First-principles data

r²SCAN predicts that the tetragonal Ru3CoAl4 (100) surface (#139) (4.2 Å film) has a mean distance to the closest neighbouring atom of 2.468 Å, a distance between the top and bottom atomic planes of the slab of 2.326 Å and a closest atom–atom distance of 2.453 Å. PBEsol gives cubic HfFe5 (#216) a computed E_gap of 0.0 eV. PET-OMAD-S (machine-learned potential) predicts that neutral antisite zinc on the sulfur sublattice (Zn_S) (next to 1 Cd, 2 Hg and 1 Zn) in orthorhombic CdHgZnS3 (#25) (24-atom cell, from the pure elements) has an E_f of 3.1 eV. PBEsol predicts that Hf substituting for Mg in MgLa2GeO6 (R-3) (1 in 4) (remark: doubtful: the moment doesn't fit the electron count, so bands are partly filled on this k-mesh) has a total magnetization of the cell of 1.698 μ_B and a maximum site-projected spin moment of 0.301 μ_B. LDA predicts that a thin film exposing the (001) face of Ti2Rh3 (about 8 Å thick) has a D(E) averaged from about 0.2 eV below to about 0.2 eV above EF of 0.946 states/eV per atom. r²SCAN gives a neutral scandium-site vacancy (V_Sc) (13-fold site) in hexagonal Sc8Se (#189) (27-atom cell) an average outward breathing displacement of the defect's nearest neighbours of -0.011 Å and a largest displacement magnitude among host-lattice atoms of 0.198 Å. r²SCAN predicts that the orthorhombic neptunium (001) surface (5.9 Å film) has a mean distance to the closest neighbouring atom of 2.377 Å, a distance between the top and bottom atomic planes of the slab of 5.584 Å and a closest atom–atom distance of 2.325 Å. r2SCAN+rVV10 predicts that the (001) surface of Pd2In (Pnma) (16.5 Å film) has a D(E) averaged from about 0.2 eV below to about 0.2 eV above EF of 0.373 states/eV per atom. vdW-DF2 predicts that Lu substituting for Ba in Ba3NiO4 (R-3c) (1 in 12) (remark: doubtful: it includes the strain energy of another functional's geometry) has a substitutional energy of -0.4 eV. mBEEF gives a hafnium dopant on a niobium site (Hf_Nb) in cubic NbCo4Ni (#216) (1 in 4) (remark: doubtful) a total magnetization of the cell of 23.21 μ_B. MACE-MPA-0 (machine-learned potential) predicts that rhombohedral Hf2PtNiSi2 (#160) has an elastic stiffness coefficient c44 of 63.78 GPa, a polycrystalline Poisson's ratio ν (Hill average) of 0.329, a longitudinal sound speed in the polycrystalline material of 4.917 km/s, a transverse elastic wave velocity in the polycrystal of 2.482 km/s and an elastic-constant Debye temperature TD of 319.6 K. r2SCAN+SOC predicts that the (101) surface of TaNb4Mn5 (P4/mmm) (11.9 Å film) has a D(E) averaged from about 0.2 eV below to about 0.2 eV above EF of 0.562 states/eV per atom. r2SCAN+SOC predicts that the tetragonal Y2Pt2In (100) surface (#127) (7.7 Å film) (remark: doubtful) has a D(E) averaged from about 0.2 eV below to about 0.2 eV above EF of 0.634 states/eV per atom. r2SCAN+SOC gives neutral antisite calcium on the rhodium sublattice (Ca_Rh) in orthorhombic Ca2RhPdSn4 (#38) (32-atom cell, from the pure elements) (remark: doubtful: it includes the strain energy of another functional's geometry) an E_f of 2.1 eV. r²SCAN predicts that a tantalum dopant on a titanium site (Ta_Ti) in rhombohedral Pb2ZrTiO6 (PZT 50/50) (#160) (1 in 4) has a substitutional energy of 1.3 eV. MACE-MPA-0 (machine-learned potential) predicts that the monoclinic B3PAsSb (010) surface (#8) (8.5 Å film) has a specific surface energy of 0.8 J/m2. N12 gives the (100) surface of La2Rh2In3 (C2/m) (14.1 Å film) a D(E) averaged from about 0.2 eV below to about 0.2 eV above EF of 0.793 states/eV per atom. r²SCAN predicts that a copper dopant on a nickel site (Cu_Ni) in tetragonal MgNiAu6 (#123) (1 in 4) has a substitutional energy of -0.5 eV. TM gives TaNbWMo (P4mm) a D(E) averaged from about 0.2 eV below to about 0.2 eV above EF of 0.678 states/eV per atom and an average band velocity magnitude at EF of 6.617 10⁵ m/s. PBEsol predicts that the (110) surface of NbAlC (P4/nmm) (8.9 Å film) has an electron work function of 3.9 eV. SG4 gives orthorhombic HfZr3Ti4Ge4 (#38) (remark: doubtful: it includes the strain energy of another functional's geometry) a ΔH_mix relative to HfTiGe (I4/mmm) and ZrTiGe (I4/mmm) of 0.466 meV atom⁻¹. r²SCAN predicts that tetragonal IrCuAl (#107) has a lattice parameter along the a axis of 2.995 Å, a lattice constant c of 8.719 Å, a density of 12.01 g/cm3, a mean distance to the closest neighbouring atom of 2.533 Å and an average distance from Ir to its 8 nearest neighbors of 2.586 Å. PBEsol gives the monoclinic AuCuNi3Sn2 (010) surface (#8) (5.9 Å film) an electron work function of 4.6 eV. r²SCAN predicts that Pb substituting for Ga (site 3 of 6) in Ga6AlP3As4 (Cm) (1 in 18) has a computed widest DOS gap near the Fermi level EF of 0.859 eV and a computed highest occupied to lowest unoccupied eigenvalue gap of 0.000 eV. r²SCAN gives orthorhombic RuAlGa (#43) (remark: doubtful: the gap is so narrow that the bands may be inverted) a directionally averaged hole effective mass (harmonic mean) of 0.215 m0. r²SCAN predicts that a strontium dopant on a barium site (Sr_Ba) in tetragonal Ba2IrGaN (#123) (1 in 12) has a lattice parameter along the a axis of 5.838 Å, a lattice constant c of 3.748 Å, an average of the 2 shortest interatomic distances from the doping site of 2.825 Å and a relative variation of the volume per atom of -1.076 %. r²SCAN predicts that a neutral silicon-site vacancy (V_Si) (5-fold site) in tetragonal Ca2Pt4SnSi3 (#115) (30-atom cell) has a D(E) averaged from about 0.4 eV below to about 0.4 eV above EF of 0.393 states/eV per atom. LDA predicts that a thin film exposing the (100) face of HfTa2Al2 (about 11 Å thick (on the ordered crystal's own axes), with In for the outermost Al) has a D(E) averaged from about 0.2 eV below to about 0.2 eV above EF of 0.960 states/eV per atom. PBEsol gives the orthorhombic Cd4ZnS4Te (010) surface (#44) (8.3 Å film) an electron affinity of 4.2 eV. rev-vdW-DF2 predicts that a neutral copper-site vacancy (V_Cu) in tetragonal Pd3AgCu2 (#123) (24-atom cell, from the pure elements) (remark: doubtful: it includes the strain energy of another functional's geometry) has an E_f of 1.4 eV. HISS gives a neutral nitrogen-site vacancy (V_N) (site 6 of 8) in monoclinic ZnN6 (#5) (42-atom cell) a computed widest DOS gap near the Fermi level EF of 3.294 eV, a computed highest occupied to lowest unoccupied eigenvalue gap of 3.294 eV, a total magnetization of the cell of 1 μ_B and a maximum site-projected spin moment of 0.220 μ_B. LDA gives Co2FeSi (Fm-3m) a D(E) averaged from about 0.4 eV below to about 0.4 eV above EF of 1.251 states/eV per atom, a spin polarisation of the electronic states near the Fermi level of -66.14 % and a maximum site-projected spin moment of 2.553 μ_B. When Co2FeSi (Fm-3m) is measured, the ordered moment is 2.6 μB (L2_1 full Heusler, for Fe, 300 K, XMCD at L2).